Simulation summary

Cu (I4/mmm, #139), pressure: 9 GPa / SevenNet-l3i5 (machine-learned potential) / atomic volume: 11 Å^3/atom; vs expt.: Cu (Fm-3m) at ambient pressure: volume 11.81 Å³/atom (diffraction)
Li₄H₄SeSO₁₀ (P1, #1), uniaxial [100] strain of +1% / PET-MAD-S 1.6 (machine-learned potential) / atomic volume: 11 Å^3/atom
Pd₅IrGeSi₂ (Amm2, #38) / DFT (r2SCAN) / atomic volume: 15 Å^3/atom
SnGe₃Te₄ (C2/m, #12) / DFT (PBEsol) / atomic volume: 27 Å^3/atom